Calculated properties

Crystal, Space group, System, measured, Method, Volume [Å³/atom]
ZrNbTi2Ge2 (zirconium niobium titanium germanide), I4mm, -, -, DFT-HSE06, 17.0
Mg2ZnO3 (magnesium zinc oxide), P-6m2, +1% biaxial strain in the (0001) plane, -, DFT-PBEsol, 11.3
Ti3AlCN MAX phase, P-3m1, -, -, PET-OMAD-S (machine-learned potential), 12.1
tantalum digermanide, I4/mmm, -, TaGe2 (P6222): volume = 15.79 Å³/atom (diffraction), DFT-PBEsol, 15.9